molybdenum rhenium oxide (MoRe2O9) (space group P4/mmm, No. 123) ((100) in-plane biaxial strain of +2%) was studied in DFT-PBE, where its volume equals 14.0 A^3/atom. Within PET-OMat-S (machine-learned potential), hafnium nickel silicide (HfNi2Si2) (space group I4/mmm, No. 139) (under an applied pressure of 6 GPa) is found to have a volume of 13.1 A^3/atom. MgSnO3 (space group R32) (at 5 GPa) was studied in r2SCAN+D3(BJ)-ATM+SOC, where its volume equals 10.9 A^3/atom. Within DFT-PBE, KNbO3 (space group Pm-3m) is found to have a volume of 13.0 A^3/atom. Measurements on KNbO3 (P4mm) find a volume of 12.98 Å³/atom (diffraction). GaIn3P3Sb (space group Pm, No. 6) (uniaxial strain ∥ [010]: +1%) was studied in DFT-PBEsol, where its volume equals 26.3 A^3/atom. Within DFT-PBE, Mn4Ni4P7 (space group I4/mmm) is found to have a volume of 12.2 A^3/atom. Within GFN1-xTB (tight binding), MoSi4C5 (space group P3m1, No. 156) (uniaxial strain ∥ [0001]: +3%) is found to have a volume of 12.1 A^3/atom. rubidium zinc arsenide (RbZn4As3) (space group P4/mmm, No. 123) ((001) in-plane biaxial strain of +0.75%) was studied in DFT (LDA), where its volume equals 21.1 A^3/atom. When unstrained RbZn4As3 (P4/mmm) is measured, the volume is 22.52 Å³/atom (200 K, diffraction). SnGeSi2O8 (space group P1, No. 1) ((001) in-plane biaxial strain of -1.5%) was studied in DFT-r2SCAN, where its volume equals 16.3 A^3/atom. 6H-carborundum ((0001) in-plane biaxial strain of -1.6%) was studied in GFN1-xTB (tight binding), where its volume equals 11.0 A^3/atom. In the lab, unstrained SiC (6-layer polytype, P63mc) shows a volume of 10.36 Å³/atom (diffraction). Within MACE-MPA-0 (machine-learned potential), SnCd2Se2Te (space group I4/mmm, No. 139) is found to have a volume of 26.9 A^3/atom. Within DFT-PBEsol, yttrium mercury selenide (Y2HgSe4) (space group P3m1, No. 156) (under an applied pressure of 1.5 GPa) is found to have a volume of 31.8 A^3/atom. hafnium zirconium carbide (Hf4ZrC5) (space group R-3m, No. 166) ((0001) in-plane biaxial strain of +1%) was studied in DFT-PBE, where its volume equals 12.8 A^3/atom. Within AM05, Sc2In (space group P63/mmc) is found to have a volume of 22.5 A^3/atom. Within DFT-PBEsol, intermetallic CsRbGa6 (space group Cm, No. 8) is found to have a volume of 25.2 A^3/atom. rock salt lead monoselenide (uniaxial strain ∥ [111]: -1%) was studied in DFT-PBE, where its volume equals 30.0 A^3/atom. Experiment gives unstrained PbSe (Fm-3m) a volume of 28.71 Å³/atom (diffraction). Sn2GeSi (space group P3m1, No. 156) was studied in PET-OMAD-S (machine-learned potential), where its volume equals 27.6 A^3/atom. Within DFT-PBE, Hf4S5Se3 (space group Cm, No. 8) is found to have a volume of 24.2 A^3/atom. Within MACE-MPA-0 (machine-learned potential), GeSi3O8 (space group P321, No. 150) is found to have a volume of 16.8 A^3/atom. Within DFT (LDA), InGaSb2 (space group P3m1) is found to have a volume of 30.3 A^3/atom. NiHfGeSi (space group Pmn2_1, No. 31) ((010) in-plane biaxial strain of +2.4%) was studied in DFT-PBEsol, where its volume equals 15.0 A^3/atom. sodium lithium niobium oxide (NaLiNb2O6) (space group R3, No. 146) ((10-10) in-plane biaxial strain of -0.5%) was studied in DFT-PBE, where its volume equals 11.7 A^3/atom. Ba2TiSnO6 (space group P4/mmm) (-1% biaxial strain in the (110) plane) was studied in DFT-r2SCAN, where its volume equals 13.3 A^3/atom. Within PET-OMAD-S (machine-learned potential), Al2B3N5 (space group C2, No. 5) ((001) in-plane biaxial strain of +1.5%) is found to have a volume of 7.7 A^3/atom. indium gallium arsenide (InGaAs2) (space group P3m1, No. 156) ((11-20) in-plane biaxial strain of +1.5%) was studied in DFT-PBE, where its volume equals 27.3 A^3/atom. Within DFT-PBEsol, TiMn2 (space group P63/mmc) is found to have a volume of 12.2 A^3/atom. When it is measured, the volume is 13.27 Å³/atom (diffraction). Within DFT-PBE, PtIrNi2Si2 (space group P3m1) is found to have a volume of 13.3 A^3/atom. magnesium zinc oxide (MgZn3O4) (space group R3m, No. 160) was studied in PET-OMat-S (machine-learned potential), where its volume equals 12.4 A^3/atom. intermetallic PtCu4 (space group R-3m, No. 166) was studied in DFT-r2SCAN, where its volume equals 12.5 A^3/atom. palladium silicide (Pd5Si6) (space group C2/c, No. 15) (under an applied pressure of 6 GPa) was studied in MACE-MPA-0 (machine-learned potential), where its volume equals 14.2 A^3/atom. magnesium orthogermanate (space group P-3m1, No. 164) ((0001) in-plane biaxial strain of -0.5%) was studied in rigid-ion Morse (force field), where its volume equals 11.3 A^3/atom. Experiment gives unstrained Mg2GeO4 (Fd-3m) a volume of 10.01 Å³/atom (diffraction). Ti4CN3 (space group P4/mmm, No. 123) (uniaxial strain ∥ [001]: -1%) was studied in DFT-PBE, where its volume equals 9.7 A^3/atom.